formula & symmetry & system & method & remark & result & experiment \\
\hline
RuZn3 & I4/mmm, no. 139 & - & PBEsol & - & lattice constant a 3.720 Å; lattice constant c 15.33 Å; density 9.301 g/cm³; mean distance to the nearest neighbour 2.608 Å; mean distance from Ru to its 12 nearest neighbours 2.660 Å & a = 3.768, c = 15.548 Å (293 K, diffraction) \\
carborundum & Cm, no. 8 & - & HSE06 & - & density of states within about 0.4 eV of the Fermi level 0.060 states/eV per atom & - \\
In8Te2Se3S3 & Cm, no. 8 & 2D sheet, 2-layer stack & rVV10 & - & mean electron mass 0.16 electron masses & - \\
γ′-TaCo3 & - & - & optB88-vdW & - & density of states within about 0.2 eV of the Fermi level 0.946 states/eV per atom; mean Fermi velocity 2.669 10⁵ m/s & - \\
LiTl2GaF6 & P-3m1, no. 164 & - & HSEsol & - & calculated band gap 6.10 eV & - \\
RuOs3Te4Se4 & C2/m, no. 12 & - & PBEsol & - & energy of mixing from OsTeSe and RuTeSe in the P2/m structure 0.043 meV/atom & - \\
MgVO3 & Cmcm & (010) surface, 10.1 Å film & HSE06 & - & calculated band gap 3.72 eV & - \\
InSb5Se4Te5 & Cm, no. 8 & 2D sheet, 1 layer thick & LDA & doubtful & ionization potential 4.98 eV & - \\
CaPbMoO5 & Imm2, no. 44 & - & BEEF-vdW & - & median energy of the optical transitions 6.383 eV & - \\
NbMo2ReS8 & Pmm2, no. 25 & Se_S (next to 1 Mo and 2 Re), sublattice concentration 1/16 & r2SCAN & doubtful: it includes the strain energy of another functional's geometry & substitution energy 0.26 eV & - \\
In6AlSb7 & I-4m2, no. 119 & v_In^{×} (site 3 of 3), 28 atoms per supercell, pure elements as reference & PET-OMat-S (machine-learned potential) & - & defect formation energy 2.36 eV & - \\
Hf2ZrS4Se2 & - & 2D sheet & mBEEF & - & electron affinity 5.24 eV & - \\
Sm2BiO2 & I4/mmm, no. 139 & - & HSE06 & - & net moment 2.01 μB per atom & - \\
VOs & Pm-3m, no. 221 & - & PBEsol & - & volume 13.4 Å³ per atom & - \\
RbLiZnO2 & C2/m, no. 12 & (100)-oriented surface, film 14.3 angstroms in thickness & r2SCAN & - & calculated smallest direct gap 2.089 eV & - \\
ScIrCoSn & F-43m, no. 216 & (110)-oriented surface, film 8.9 angstroms in thickness & r2SCAN & - & density of states within about 0.2 eV of the Fermi level 0.351 states/eV per atom; spin polarisation near the Fermi level 17.44 %; largest spin moment on one atom 1.499 μB & - \\
VNICl3 & - & S_Cl (site 3 of 3) in a sheet, dopant: S, 16.7% & PBEsol & doubtful & net spin moment of the cell 0.090 μB; largest spin moment on one atom 0.019 μB & - \\
MnNi5 & - & (10-10) surface slab, film thickness ca. 7 Å, Miller–Bravais indices {11-20} in the underlying hexagonal lattice & HISS & - & net moment 1.35 μB per atom & - \\
LiCd3Ti4Al4Ga4 & Fmm2, no. 42 & - & r2SCAN-L & doubtful: it includes the strain energy of another functional's geometry & energy of formation -0.24 eV per atom & - \\
Ti2W2C3 & R3m, no. 160 & W_Ti^{×} (6-fold site), calculated in a cell of 28 atoms & r2SCAN & - & density of states within about 0.4 eV of the Fermi level 0.368 states/eV per atom & - \\
Ti3CrAl2C2 & P3m1, no. 156 & Zr_Ti (site 3 of 3), sublattice concentration 1/12 & MACE-MPA-0 (machine-learned potential) & - & substitution energy 0.63 eV & - \\
La3YO6 & R-3, no. 148 & Pb_Y (site 1 of 2), sublattice concentration 1/4 & HSE06 & - & calculated widest gap near the Fermi level 2.171 eV; calculated gap between filled and empty levels 1.117 eV; net spin moment of the cell 1 μB; largest spin moment on one atom 0.223 μB & - \\
Sc3FeC4 & Immm, no. 71 & (010)-oriented surface, film 6.5 angstroms in thickness & r2SCAN & - & net moment 0.18 μB per atom & - \\
aurous iodide & Fddd, no. 70 & - & r2SCAN+rVV10 & - & lattice constant a 8.915 Å; lattice constant b 9.548 Å; lattice constant c 12.85 Å & - \\